formula, symmetry, system, measured, method, remark, result
AlInO3, "R3m, No. 160", -, -, GW (G0W0 from PBEsol), -, computed Eg 4.0 eV
VZn3, "Pm-3m, No. 221", 2 GPa, VZn3 (Pm-3m) at ambient pressure: volume = 14.24 Å³/atom (diffraction), LDA, -, V/N 13 Å^3/atom
Ag2AlCu, "P3m1, No. 156", -, -, EAM (force field), -, V/N 16 Å^3/atom
zinc telluride, "F-43m, No. 216", (110)-plane biaxial strain: -1.5%, unstrained ZnTe (F-43m): volume = 28.22 Å³/atom (diffraction), PBEsol, -, V/N 27 Å^3/atom
cubic dirubidium telluride, -, -, Rb2Te (phase not stated): band gap = 3.3 eV, r2SCAN+D4, -, computed Eg 2.3 eV
cubic aluminium arsenide, -, uniaxially strained by +1% along [111], -, GFN1-xTB (tight binding), -, elastic strain energy 0.631 meV/atom; uniaxial stress σ (positive in tension) 0.946 GPa
AgRu2W, "Fm-3m, No. 225", -, -, PBEsol, -, DOS near EF (about ±0.2 eV) 0.939 states/eV per atom; average electron speed at the Fermi level 3.322 10⁵ m/s; shear modulus (VRH average) 64.42 GPa; VRH Young's modulus 179.4 GPa; elastic stiffness c11 298.3 GPa; elastic stiffness c12 266.7 GPa
CaCuS2, "P4/mmm, No. 123", -, -, PBEsol, -, average electron speed at the Fermi level 7.085 10⁵ m/s
layered LiO2Rh, "R-3m, No. 166", -, -, PBEsol, -, bulk modulus B0 132 GPa
Cd2S3Zn, "P3m1, No. 156", -, -, PBE+D3, -, computed lowest direct band-gap energy E_dir 1.198 eV
ordered Ga0.5Al0.5P, "P-4m2, No. 115", -, -, PET-OMat-S (machine-learned potential), without LO-TO splitting, top zone-centre optical mode 424 1/cm
NbW, "Pm-3m, No. 221", -, -, PBEsol, -, D_calc 13.95 g cm⁻³; mean nearest-neighbour distance 2.776 angstrom; average nearest-neighbor distance around Nb (CN = 8) 2.776 angstrom; average nearest-neighbor distance around W (CN = 8) 2.776 angstrom
B6MoV2, "R-3m, No. 166", -, -, revPBE, -, DOS near EF (about ±0.4 eV) 0.437 states/eV per atom
ClO4Tl, "F-43m, No. 216", -, volume = 18.36 Å³/atom (diffraction), r²SCAN, -, V/N 18 Å^3/atom
zinc-blende cadmium(II) sulfide, -, -, volume = 24.81 Å³/atom (diffraction), revPBE+D3(BJ), -, V/N 25 Å^3/atom
PtCu3, Pm-3m, at 4.5 GPa, -, PET-OMAD-S (machine-learned potential), -, shear modulus (VRH average) 65.53 GPa; VRH Young's modulus 176.8 GPa; elastic stiffness c11 242.4 GPa; elastic stiffness c12 170.6 GPa; elastic stiffness c44 97.99 GPa; Hill-averaged Poisson ratio 0.349